Within PET-MAD-S 1.6 (machine-learned potential), W3Mo5N8 in Cm (-2% biaxial strain in the (001) plane) is found to have an atomic volume of 9.9 Å³ per atom.
Within DFT (PBE), KSrCO₃F in #187 (-0.75% strain applied along the [0001] axis) is found to have an E_strained − E_unstrained of 0.264 meV per atom and a uniaxial tensile stress (negative in compression) of -0.675 GPa.
Within DFT-LDA, HfTiAg in #107 ((100)-plane biaxial strain: +0.5%) is found to have a mean density of states in a window of roughly ±0.2 eV centred on EF of 0.534 states/eV per atom and a Fermi-surface average of vF of 3.937 10⁵ m/s.
Au₂Na₃Ag₃Se₄ in #8 was studied in DFT (PBE), where its electron band mass equals 0.45 m₀.
Within SCAN, SnPb₃ in #115 (remark: doubtful) is found to have a Fermi-surface average of vF of 6.252 10⁵ m/s.
Within DFT (r2SCAN), Nb₂CN in #123 (+3% [001]/[110] shear strain) is found to have a Fermi-surface average of vF of 7.936 10⁵ m/s, an E_strained − E_unstrained of 4.328 meV per atom and a tangential stress of 4.319 GPa.
ST12 Ge was studied in optB88-vdW (remark: doubtful), where its relative energy E_rel (reference: P63/mmc structure) equals 101.7 meV per atom.
Within DFT (PBE), Cr2Br5 in C2/c is found to have a net magnetic moment μ of 1.00 μB/atom.
ordered Hf₀.₂₅Zr₀.₅Ti₀.₂₅Si in #25 (under an applied pressure of 12 GPa) was studied in DFT (PBEsol), where its mean density of states in a window of roughly ±0.2 eV centred on EF equals 0.458 states/eV per atom.
Within DFT (PBEsol), Cs₃Bi₂ in #15 (+1% strain applied along the [100] axis) is found to have a maximum first-shell bond length around bismuth of 2.940 angstrom and an average transverse strain of -0.307 %.
Pb2SSe in P4/nmm was studied in r2SCAN+rVV10, where its electron band mass equals 0.15 m₀.
TaSi₃C₄ in #8 was studied in DFT (r2SCAN), where its formation energy equals 0.44 eV per atom.
A two-dimensional (2D) nanosheet of MnBr₂ (biaxial in-plane strain ε = +1.5%) was studied in DFT (PBEsol), where its lowest zone-center optical phonon frequency (negative if imaginary) equals 85.94 1/cm.
Within PBE+D3(BJ), rock-salt SnP in Fm-3m is found to have an atomic volume of 21.5 Å³ per atom.
Within SevenNet-l3i5 (machine-learned potential), Li6CSe in R-3m is found to have a G_VRH of 16.54 GPa, a polycrystalline Young's modulus (Hill) of 45.10 GPa, an elastic stiffness coefficient c11 of 91.06 GPa, an elastic stiffness coefficient c12 of 70.07 GPa, an elastic stiffness coefficient c13 of 10.70 GPa and an elastic stiffness coefficient c33 of 129.9 GPa.
Within DFT (PBE), SnGeSc2Sb2S8 in C222 (+1.5% biaxial strain in the (001) plane) is found to have a calculated bandgap of 0.18 eV.
NaSb in #194 (starting model isostructural with NiAs) was studied in PET-OMat-S (machine-learned potential), where its atomic volume equals 29.4 Å³ per atom. As measured, NaSb (P21/c) has a volume of 29.80 Å³/atom (diffraction).
CdFeO₂ in #123 (using the MgCdO₂ cell parameters) was studied in DFT (PBEsol), where its net magnetic moment μ equals 1.01 μB/atom.
Within GLLB-SC, Cd₂ZnSeTe₂ in #44 (biaxially strained by +3% in the (100) plane, cell otherwise fixed) is found to have an orientationally averaged effective hole mass (harmonic average) of 0.172 m₀.
TaNbC2 in R-3m (+3.6% biaxial strain in the (0001) plane, other dimensions held) was studied in DFT (PBE), where its ⟨dNN⟩ equals 2.289 angstrom, its minimum first-shell coordination distance d_min of Ta equals 2.283 angstrom and its maximum first-shell bond length around tantalum equals 2.283 angstrom.
Within DFT (PBEsol), Nb is found to have a mean density of states in a window of roughly ±0.2 eV centred on EF of 1.495 states/eV per atom, a Fermi-surface average of vF of 5.671 10⁵ m/s, a G_VRH of 28.86 GPa, a polycrystalline Young's modulus (Hill) of 82.34 GPa, an elastic stiffness coefficient c11 of 264.3 GPa and an elastic stiffness coefficient c12 of 148.1 GPa. Measurements on Nb (Im-3m) find a shear modulus of 36.94 GPa (298 K), a Young's modulus of 110 GPa (bcc, 294 K), a C11 of 246 GPa (bcc) and a C12 of 135 GPa (single crystal, 300 K).
Within DFT (r2SCAN), ordered Rb₂Zn₀.₅Hg₀.₅Cl₄ in #6 (using the Cs₄ZnHgCl₈ cell parameters) is found to have an electron band mass of 0.93 m₀.
Within DFT (PBE), ordered MgS₀.₅Se₀.₂₅Te₀.₂₅ in #74 (Imma site ordering, fraction of unlike pairs = 62%) (remark: doubtful: it includes the strain energy of another functional's geometry) is found to have an energy relative to the ordered Cmmm structure of -18.93 meV per atom.
Within DFT (PBE), YScIn₂N₄ in #8 is found to have an orientationally averaged effective hole mass (harmonic average) of 0.571 m₀.
Ca₄SnPbO₈ in #10 was studied in mBJ (remark: doubtful), where its orientationally averaged effective hole mass (harmonic average) equals 3.008 m₀.
SnPtS₄ in #10 was studied in GLLB-SC, where its calculated direct gap Eg,dir equals 1.547 eV.
VMo₂NbO₈ in #47 (under an applied pressure of 12 GPa) was studied in DFT (PBEsol) (remark: doubtful), where its mean density of states in a window of roughly ±0.4 eV centred on EF equals 0.525 states/eV per atom.
CuGaSSe in #9 ((100)-plane biaxial strain: -1.2%) was studied in DFT (PBE), where its calculated bandgap equals 0.38 eV. Experimentally, unstrained CuGaSSe (I-42d) has a band gap of 2.08 eV (experimental value quoted from Samanta).
Within hybrid DFT (HSE06), a two-dimensional (2D) nanosheet of ZrSnS₂Se₂ is found to have a calculated direct gap Eg,dir of 1.222 eV.
Within hybrid DFT (HSE06), In₂AlP₂As in #156 is found to have a calculated bandgap of 1.39 eV.
Ni₃AuAg₂ in #164 (using the Ni₃AuIn₂ cell parameters) was studied in DFT (PBE), where its net magnetic moment μ equals 0.11 μB/atom.
Within DFT (PBEsol), Ag₂S in #224 is found to have a bulk modulus B0 of 55 GPa.